First-principles data

With r²SCAN, we obtain for Hf$_{2}$WMoN$_{4}$ in C2/m (ε = +2.4% along [010], all other strain components zero) a D(E) averaged from about 0.2 eV below to about 0.2 eV above E$_{F}$ of 0.261 states/eV per atom, a strain-induced change in total energy of 9.309 meV atom⁻¹ and a longitudinal stress in uniaxial tension (+) or compression (−) of 11.23 GPa.
With LDA, we obtain for SiSn in Pm-3m a D(E) averaged from about 0.2 eV below to about 0.2 eV above E$_{F}$ of 0.522 states/eV per atom, a ⟨v$_{F}$⟩ of 14.54 10⁵ m/s and a ΔE (vs. C222 phase) of 208.1 meV atom⁻¹.
With PW91, we obtain for InGaNAs in P3m1 (+1.2% uniaxial deformation along [11$\bar{2}$0]) a D(E) averaged from about 0.2 eV below to about 0.2 eV above E$_{F}$ of 0.121 states/eV per atom.
With GGA-PBE, we obtain for hcp Li in P6$_{3}$/mmc (-2% uniaxial deformation along [11$\bar{2}$0]) a D(E) averaged from about 0.2 eV below to about 0.2 eV above E$_{F}$ of 0.489 states/eV per atom, a ⟨v$_{F}$⟩ of 7.655 10⁵ m/s, a strain-induced change in total energy of 0.418 meV atom⁻¹ and a longitudinal stress in uniaxial tension (+) or compression (−) of -0.246 GPa.
With LDA, we obtain for an ultrathin sheet of TaS$_{2}$ (isotropic in-plane strain of +0.8%) a D(E) averaged from about 0.2 eV below to about 0.2 eV above E$_{F}$ of 0.705 states/eV per atom.
Calculations on NiAs-type TiSb in P63/mmc (+3% uniaxial strain along [0001]) with AM05 yield a D(E) averaged from about 0.2 eV below to about 0.2 eV above E$_{F}$ of 0.951 states/eV per atom and a ⟨v$_{F}$⟩ of 2.572 10⁵ m/s.
With LDA, we obtain for SnBiSbSe$_{4}$ in R3m a D(E) averaged from about 0.2 eV below to about 0.2 eV above E$_{F}$ of 0.341 states/eV per atom.
With GGA-PBEsol, we obtain for TiWIrCu in P4mm a D(E) averaged from about 0.2 eV below to about 0.2 eV above E$_{F}$ of 0.784 states/eV per atom and a ⟨v$_{F}$⟩ of 2.239 10⁵ m/s.
Calculations on Ga3B2P3Sb2 in R3m (at 2 GPa) with GGA-PBE (remark: doubtful: the k-mesh, or the interpolation on it, may be too coarse) yield a D(E) averaged from about 0.2 eV below to about 0.2 eV above E$_{F}$ of 0.114 states/eV per atom.
With GGA-PBE, we obtain for LuTe$_{2}$ in P4/nmm a D(E) averaged from about 0.2 eV below to about 0.2 eV above E$_{F}$ of 0.167 states/eV per atom.
Calculations on Ge$_{7}$C in P$\bar{4}$3m (fixed Si$_{7}$C cell) with GGA-PBE yield a D(E) averaged from about 0.2 eV below to about 0.2 eV above E$_{F}$ of 0.063 states/eV per atom.
Calculations on Ta in Im-3m (+4.5% biaxial strain in the (110) plane) with TPSS yield a D(E) averaged from about 0.2 eV below to about 0.2 eV above E$_{F}$ of 1.461 states/eV per atom, a ⟨v$_{F}$⟩ of 5.409 10⁵ m/s, a strain-induced change in total energy of 58.03 meV atom⁻¹ and a ⟨σ$_{∥}$⟩ (tension positive) of 10.18 GPa.
With GGA-PBE, we obtain for K$_{2}$PdH$_{4}$ in I4/mmm a D(E) averaged from about 0.2 eV below to about 0.2 eV above E$_{F}$ of 0.181 states/eV per atom.
Calculations on NiAl$_{2}$ in P$\bar{3}$m1 (+1.5% biaxial strain in (0001), no Poisson relaxation) with AM05 yield a D(E) averaged from about 0.2 eV below to about 0.2 eV above E$_{F}$ of 0.433 states/eV per atom.
With revPBE+SOC, we obtain for Au$_{3}$Cu$_{3}$Sn$_{2}$ in P$\bar{6}$m2 (biaxially strained by +2% in the (0001) plane) a D(E) averaged from about 0.2 eV below to about 0.2 eV above E$_{F}$ of 0.288 states/eV per atom.
Calculations on Mo$_{2}$Al in I4/mmm (fixed Cr$_{2}$Al cell) with GGA-PBEsol yield a D(E) averaged from about 0.2 eV below to about 0.2 eV above E$_{F}$ of 0.948 states/eV per atom and a ⟨v$_{F}$⟩ of 3.269 10⁵ m/s.
With GGA-PBE, we obtain for Co in Fm$\bar{3}$m a D(E) averaged from about 0.2 eV below to about 0.2 eV above E$_{F}$ of 1.123 states/eV per atom, a ⟨v$_{F}$⟩ of 3.810 10⁵ m/s, a spin polarization ratio near the Fermi energy of -73.53 % and a largest local spin magnetic moment μ$_{spin}$ of 1.676 μ_B. Measurements on Co (cubic close-packed (fcc), nanocrystalline, Fm-3m) find an ordered moment of 1.8 μB (film, 21.6 nm, for Co, 300 K, SQUID magnetometry).
With LDA, we obtain for Ag in R-3m (-3% uniaxial strain along [1-100]) a D(E) averaged from about 0.2 eV below to about 0.2 eV above E$_{F}$ of 0.280 states/eV per atom, a ⟨v$_{F}$⟩ of 13.20 10⁵ m/s and a longitudinal stress in uniaxial tension (+) or compression (−) of -3.488 GPa.
With GGA-PBE, we obtain for L12 Pt3Ag in Pm-3m a D(E) averaged from about 0.2 eV below to about 0.2 eV above E$_{F}$ of 0.943 states/eV per atom, a Hill-averaged shear modulus G$_{H}$ of 58.16 GPa, a VRH-averaged elastic modulus E of 158.8 GPa, a C11 of 240.3 GPa, a C12 of 173.2 GPa and a C44 of 84.04 GPa.
With r²SCAN, we obtain for Ru$_{5}$Ir in R32 (-3% uniaxial deformation along [11$\bar{2}$0]) a D(E) averaged from about 0.2 eV below to about 0.2 eV above E$_{F}$ of 0.804 states/eV per atom, a strain-induced change in total energy of 21.66 meV atom⁻¹ and a longitudinal stress in uniaxial tension (+) or compression (−) of -17.12 GPa.
Calculations on TaWSi$_{2}$ in Pmmm (at 3 GPa) with LDA yield a D(E) averaged from about 0.2 eV below to about 0.2 eV above E$_{F}$ of 0.494 states/eV per atom and a ⟨v$_{F}$⟩ of 6.951 10⁵ m/s.
Calculations on Zr3CN in R-3 with r2SCAN+SOC yield a D(E) averaged from about 0.2 eV below to about 0.2 eV above E$_{F}$ of 0.696 states/eV per atom.
With r²SCAN, we obtain for CSi3 in P3m1 (+0.5% biaxial strain in the (0001) plane) a D(E) averaged from about 0.2 eV below to about 0.2 eV above E$_{F}$ of 0.142 states/eV per atom, a strain-induced change in total energy of 0.464 meV atom⁻¹ and a ⟨σ$_{∥}$⟩ (tension positive) of 1.086 GPa.
With GGA-PBE, we obtain for Mn$_{6}$RuPdN$_{2}$ in P4/mmm (remark: doubtful) a D(E) averaged from about 0.2 eV below to about 0.2 eV above E$_{F}$ of 0.715 states/eV per atom, a spin polarization ratio near the Fermi energy of 11.89 % and a largest local spin magnetic moment μ$_{spin}$ of 3.304 μ_B.
With GGA-PBE, we obtain for InGaPBi in Pmm2 a D(E) averaged from about 0.2 eV below to about 0.2 eV above E$_{F}$ of 0.148 states/eV per atom.
With LDA, we obtain for gamma-TiCu in P4/nmm a D(E) averaged from about 0.2 eV below to about 0.2 eV above E$_{F}$ of 0.586 states/eV per atom and a ⟨v$_{F}$⟩ of 4.087 10⁵ m/s.
With r²SCAN, we obtain for ReSSe in P$\bar{3}$m1 a D(E) averaged from about 0.2 eV below to about 0.2 eV above E$_{F}$ of 0.641 states/eV per atom.
Calculations on Zr2TiPdSi4 in Pm (-3.6% biaxial strain in the (001) plane) with GGA-PBEsol yield a D(E) averaged from about 0.2 eV below to about 0.2 eV above E$_{F}$ of 0.523 states/eV per atom.
Calculations on PdSe in P6$_{3}$/mmc with GGA-PBE yield a D(E) averaged from about 0.2 eV below to about 0.2 eV above E$_{F}$ of 0.472 states/eV per atom and a ⟨v$_{F}$⟩ of 4.776 10⁵ m/s.
With PBE+D3(BJ), we obtain for Ru2Cl5Br in Amm2 (+3% biaxial strain in the (001) plane) a D(E) averaged from about 0.2 eV below to about 0.2 eV above E$_{F}$ of 0.809 states/eV per atom and a ⟨σ$_{∥}$⟩ (tension positive) of 1.815 GPa.
Calculations on Sr2TiRuO6 in P4/mmm with LDA yield a D(E) averaged from about 0.2 eV below to about 0.2 eV above E$_{F}$ of 0.342 states/eV per atom.
With r2SCAN+SOC, we obtain for TiW$_{3}$ in Ama2 a D(E) averaged from about 0.2 eV below to about 0.2 eV above E$_{F}$ of 0.827 states/eV per atom.